| Formula | Space group | System | Theory | Result | lab value |
|---|---|---|---|---|---|
| platinum palladium nickel silicide (PtPdNi2Si4) | Pm, no. 6 | - | DFT (PBEsol) | average volume per atom 13.3 Å³/atom | - |
| Pt-Sn compound PtSn4 | Ccce, no. 68 | - | DFT-LDA | longest center-to-vertex distance in the Pt coordination polyhedron 2.778 Å | - |
| ordered In0.75Ga0.25Te0.25Se0.75 | P3m1, no. 156 | -1% uniaxial strain along [11-20] | PBE+D3(BJ) | mean transverse normal strain 0.269 % | - |
| LiY2Si2 | P4/mbm | - | DFT (PBE) | average volume per atom 21.4 Å³/atom | - |
| BaMgMoWO8 | I-4, no. 82 | - | DFT (PBEsol) | electron effective mass m* 1.58 mₑ | - |
| cobalt mercury carbide (Co3HgC) | Pm-3m, no. 221 | - | optB88-vdW | DOS near EF (about ±0.2 eV) 1.090 states/eV per atom; near-EF spin polarization -58.06 %; max. atomic spin moment ms 0.385 μB | - |
| copper chromium selenide (CuCrSe2) | R-3m, no. 166 | - | r2SCAN meta-GGA | DOS near EF (about ±0.2 eV) 0.194 states/eV per atom; mean Fermi speed 4.318 10⁵ m/s; near-EF spin polarization 71.40 %; max. atomic spin moment ms 3.314 μB | - |
| TiSiC2 | P3m1, no. 156 | - | MACE-MPA-0+D3(BJ) (machine-learned potential) | elastic modulus C44 45.06 GPa; Poisson's ratio (Voigt–Reuss–Hill average) 0.332; longitudinal wave speed cL in a polycrystal 8.765 km s⁻¹; shear sound speed (polycrystalline) 4.400 km s⁻¹; Debye temperature (elastic) 648.1 K | - |
| Hf5CN4 | R-3m | - | revPBE | DOS near EF (about ±0.2 eV) 0.305 states/eV per atom | - |
| CuC2N2Te2 | C2/m | - | DFT (PBE) | DOS near EF (about ±0.2 eV) 0.114 states/eV per atom | - |
| InGaAlAs3 | Imm2 | - | DFT (PBEsol) | softest optical mode frequency at q = 0 (negative if unstable) 56.40 cm-1 | - |
| A15 Ti3Ir | - | -2% biaxial strain in the (111) plane | DFT (PBE) | average volume per atom 15.6 Å³/atom | unstrained Ti3Ir (Pm-3n): volume = 15.64 Å³/atom (diffraction) |